Formula; Symmetry; Method; Remark; Result; expt.
HoScO3; #62; HSE06; 4f levels left out; theoretical electronic band gap 6.39 eV; HoScO3 (Pnma): band gap 5.95 eV (film, ellipsometry)
Ni2GeO4; #227; r2SCAN+U, quasi-harmonic to first order; -; "αV/3 (300 K, r2SCAN+U) 6.0 ×10⁻⁶ K⁻¹; mean linear thermal expansion coefficient from 300 to 1000 K calculated with r2SCAN+U 7.52 ×10⁻⁶ K⁻¹; mode-averaged Gruneisen parameter ⟨γ⟩ at T = 300 K calculated with r²SCAN+U 1.18; thermal pressure coefficient (∂P/∂T)_V at 300 K (r2SCAN+U) 3.63 MPa/K"; -